Computed values

When TeO2 (alpha-TeO2 (paratellurite), P41212) at ambient pressure is measured, the smallest direct gap is 3.79 eV (powder, diffuse reflectance spectroscopy). Calculations on TeO2 (C2, No. 5) (at a pressure of 1.5 GPa) with WC yield a calculated direct gap E_g,dir of 2.695 eV.
With HSE06, we obtain for PbTiO3 (Imma, No. 74) (lattice parameters set to PbHfO3 values) a calculated direct gap E_g,dir of 3.042 eV.